hafnium triselenide [P21/m, no. 11]; an optimally tuned hybrid with spin-orbit coupling; theoretical band gap 1.07 eV [experiment: band gap 1.02 eV]
Ti5N2 [C2/c, no. 15], (1 1 -1) facet; r²SCAN+rVV10; work function 3.47 eV
BaPb4Zr5O15 [Cm, no. 8]; r²SCAN; formation energy -2.88 eV per atom
SrCu4Sn2 [I4/mcm]; GGA-PBEsol; shear modulus 36 GPa; Young's modulus 95 GPa
Ag2CdZn3Ga2S8 [P1, no. 1]; r²SCAN; theoretical band gap 2.00 eV
thorium oxyselenide [P4/nmm, no. 129]; r²SCAN; density 9.42 g/cm³; energy above competing phases -98 meV/atom; cohesive energy 6.99 eV/atom [experiment: density 9.49 g/cm³ (PbFCl type, X-ray density, X-ray diffraction)]
AuAlO2 [R-3m, no. 166], (01-12) facet; r²SCAN; ionization potential 4.72 eV
CuAu-type copper indium sulfide; r²SCAN+rVV10; net magnetic moment 0.00 μB per atom
KCu4S4 [P-3m1, no. 164], neutral Cu vacancy defect (Vac_Cu), μ_Cu at the Cu-rich limit; r²SCAN; formation energy 0.67 eV
Ga24Ge5O46(CO2) [P2/m, no. 10], (1 0 -1) facet; r²SCAN; surface energy 1.14 J/m²
Ca2Pt3Ga [R-3m, no. 166], neutral Pt vacancy defect (Vac_Pt); r²SCAN; change of the net moment by a vacancy 0.00 μB
PbPtTe [P213], (211) surface; r²SCAN; surface energy 0.66 J/m²
BaAuZn2Ge [I4mm, no. 107]; r²SCAN; shear modulus 31 GPa; Young's modulus 79 GPa
YSb3S6 [P21/m], (001) surface; r²SCAN+rVV10; ionization potential 6.00 eV
NaNd(CO3)2 [Pmc21]; G₀W₀@r²SCAN, before the exciton (remark: 4f levels left out); theoretical band gap by G0W0, before the exciton 7.35 eV
orthorhombic lanthanum cuprate; r²SCAN; formation energy -2.85 eV per atom
Fe5Ni7 [C2/m, no. 12]; r²SCAN; volume 11.1 Å³ per atom
RbPbPS4 [P212121, no. 19]; HSE; theoretical band gap 3.27 eV
Li2Cu3Ga [R-3m, no. 166], (01-12) facet; GGA-PBEsol; work function 2.96 eV
Sc2Rh6P [Fm-3m, no. 225]; GGA-PBEsol; density 9.11 g/cm³; energy above competing phases -23 meV/atom; states at Fermi level 0.80 per eV per atom
Pd8Ge [I4/mmm, no. 139], (4 1 1) facet; RPBE; work function 4.74 eV
BaAl4 [I4/mmm, no. 139], (1 0 0) facet, slab: large; r²SCAN; adsorption energy of O by r2SCAN -2.183 eV
LiHg3 [P63/mmc, no. 194], (30-31) facet; GGA-PBEsol; surface energy 0.48 J/m²
Hf15MoO32 [P1, no. 1]; r²SCAN (remark: the magnetic order is undecided); net magnetic moment 0.04 μB per atom